C6H5IN2O2 (P-1): calculated and measured properties

Volume: calculated: r2SCAN+rVV10 11.32 Å³/atom | expt.: 11.78 Å³/atom (120 K, diffraction)